RPBE predicts that PbSi3C2Ge2 in Pm has a D(E) averaged from about 0.4 eV below to about 0.4 eV above E_F of 0.218 states/eV per atom. PW91 predicts that B2 CoAl has a D(E) averaged from about 0.4 eV below to about 0.4 eV above E_F of 0.418 states/eV per atom. PET-OMAD-S (machine-learned potential) gives a (10-10) slab of wurtzite InAs (7.4 Å thick layer) a surface energy γ of 0.46 J/m². In the lab, InAs (F-43m) shows a surface energy of 0.43 J/m² (single crystal, (110) face, indentation). PBE+D3(BJ) predicts that a (110) slab of chalcopyrite AgGaS2 in I-42d, #122 (10.0 Å thick layer) has an IP of 5.82 eV. PBE predicts that a neutral vacancy on the Fe sublattice (site 2 of 2) in PbFe2ZrO6 in R3, #146 (30-atom supercell) (remark: not the ground state) has a mean outward relaxation of the nearest neighbours around the defect of 0.407 Å and a maximum host-atom displacement Δr_max of 0.451 Å. HSE06@PBE predicts that GaAl2N3 in Cmc2_1, #36 has a theoretical E_gap of 4.76 eV. In experiments on GaAl2N3 (alloy, P63mc), the band gap is 4.87 eV (film, optical transmittance and reflectance). PBEsol predicts that HfGeTiSiO8 in I-4m2, #119 has a density of 5.772 g/cm³, a mean nearest-neighbour distance of 1.781 Å, a cell parameter a of 6.511 Å, a lattice constant c of 6.176 Å, a mean nearest-neighbour (NN) distance of silicon for a coordination number of 4 of 1.663 Å and a mean nearest-neighbour (NN) distance of titanium for a coordination number of 4 of 1.788 Å. PBE+D3 predicts that a two-dimensional (2D) nanosheet of Janus SnSSe (4L) has an electron effective mass of 0.36 m_0. PET-OMat-S (machine-learned potential) gives Mo substituting for Ti in TiNbH4 in R-3m (1 in 4) a ΔE_sub of 1.60 eV. r2SCAN gives a (100) slab of Sn2SiGe3 in Imm2, #44 (slab thickness 6.3 Å, H-passivated) an IP of 4.66 eV. SCAN gives a (100) slab of Cd2Sn3O8 in C2/m, #12 (10.6 Å thick layer) (remark: doubtful: it includes the strain energy of another functional's geometry) a surface energy γ of 0.63 J/m². PBEsol gives a (110) slab of HfTiGe2Si2 in F222, #22 (4.3 Å thick layer) a surface energy γ of 1.90 J/m². vdW-DF predicts that MnZnCl4 in C2/m, #12 (remark: doubtful: it includes the strain energy of another functional's geometry) has a formation enthalpy of -1.44 eV atom⁻¹. LDA gives a (11-20) slab of MgAl2Si2 in P-3m1, #164 (4.1 Å thick layer) (remark: doubtful: it includes the strain energy of another functional's geometry) a surface energy γ of 1.01 J/m². EAM (force field) predicts that NiCu2Al4 in R3m, #160 has a mean atomic volume of 14.7 Å³/atom. PBE gives a substitutional Ga impurity at the In site in Sc6In2CN in Fm-3m, #225 (1 out of 8) a D(E) averaged from about 0.4 eV below to about 0.4 eV above E_F of 0.346 states/eV per atom. PBE gives WGe2 in I4/mmm (remark: doubtful: it includes the strain energy of another functional's geometry) a formation enthalpy of 0.09 eV atom⁻¹. PBEsol predicts that a (010) slab of PdNiGeSi in Pmc2_1, #26 (11.8 Å thick layer) has a D(E) averaged from about 0.2 eV below to about 0.2 eV above E_F of 0.446 states/eV per atom. PBE predicts that the neutral N interstitial in Mg4InSb in R-3m, #166 (24-atom supercell) has a D(E) averaged from about 0.4 eV below to about 0.4 eV above E_F of 0.230 states/eV per atom. WC gives a neutral vacancy on the Sb sublattice (site 1 of 2) in Al5P3Sb2 in R3m, #160 (40-atom supercell) (remark: doubtful: the moment doesn't fit the electron count, so bands are partly filled on this k-mesh) a cell spin magnetic moment of 0.777 Bohr magnetons and a maximum local spin moment of 0.161 Bohr magnetons. LDA predicts that VS2 in P6_3/mmc, #194 has a D(E) averaged from about 0.2 eV below to about 0.2 eV above E_F of 0.979 states/eV per atom and a maximum local spin moment of 0.010 Bohr magnetons. r2SCAN predicts that a (001) slab of α-PbO2-type SnO2 (13.1 Å thick layer) has an IP of 7.54 eV. When SnO2 (P42/mnm) is measured, the ionisation energy is 8.6 eV. PBEsol gives a (100) slab of TiNiGe2 in Pmn2_1, #31 (7.7 Å thick layer) a D(E) averaged from about 0.2 eV below to about 0.2 eV above E_F of 0.614 states/eV per atom. WC gives the (0001) surface of Fe2O3 in R-3c (6.6 Å film) a D(E) averaged from about 0.2 eV below to about 0.2 eV above E_F of 0.723 states/eV per atom, a spin polarization ratio near the Fermi energy of -98.79 % and a maximum local spin moment of 3.553 Bohr magnetons.